Computed values

monoclinic NiCuAg2 (C2/m) was studied in EAM (force field), where its V/N equals 14.7 A^3/atom.
orthorhombic Ba2Sr2SSe3 (Pmmm) was studied in r2SCAN meta-GGA, where its V/N equals 33.1 A^3/atom.
orthorhombic HRhO2 (Pmn2_1) was studied in rVV10, where its V/N equals 9.8 A^3/atom.
rhombohedral La2Ge2Se (R-3m) (at 2 GPa) was studied in DFT (PBEsol), where its V/N equals 24.3 A^3/atom.
tetragonal Sc2GaN3 (I4/mmm) was studied in DFT (PBEsol), where its V/N equals 10.7 A^3/atom.
tetragonal Rb2MgGeTe4 (I-42m) was studied in PET-OMAD-S (machine-learned potential), where its V/N equals 34.0 A^3/atom.
monoclinic YLuNb2O8 (Cm) was studied in r²SCAN+D3(BJ)-ATM, where its V/N equals 15.0 A^3/atom.
rhombohedral Ti2GaO (R3m) was studied in TM (remark: doubtful: the cell isn't fully relaxed), where its V/N equals 12.7 A^3/atom.
B2PAs (I-42d) (-4.5% uniaxial strain along [110]) was studied in r²SCAN+D3(BJ), where its V/N equals 12.0 A^3/atom.
cubic Cs2NaZnF6 (Fm-3m) was studied in AM05, where its V/N equals 17.0 A^3/atom.
monoclinic HfTa3Pd2Si4 (Cm) was studied in MACE-MPA-0 (machine-learned potential), where its V/N equals 15.3 A^3/atom.
Y2CS (P63/mmc) was studied in DFT (PBEsol), where its V/N equals 18.6 A^3/atom.
trigonal BeMn2O8 (P-3m1) was studied in HSE06+D3, where its V/N equals 13.1 A^3/atom.
Within r²SCAN+D3(BJ), orthorhombic NbRu7 (Fmm2) is found to have a V/N of 13.8 A^3/atom.
orthorhombic hafnium monosilicide (Cmcm) was studied in DFT-LDA, where its V/N equals 16.3 A^3/atom. As measured, HfSi (Pnma) has a volume of 16.97 Å³/atom (diffraction).
anatase-type zirconium(IV) oxide (I4_1/amd) (at 12 GPa) was studied in N12, where its V/N equals 13.2 A^3/atom. Experiment gives ZrO2 (P21/c) at ambient pressure a volume of 11.74 Å³/atom (diffraction).